{"compound": "YPd2Sn", "space_group": "Fm-3m", "system": "pressure: 10 GPa", "method": "DFT-HSE06", "computed band gap [eV]": 0.00, "experiment": "YPd2Sn (Fm-3m) at ambient pressure: band gap 0 eV (a metal, no gap)"}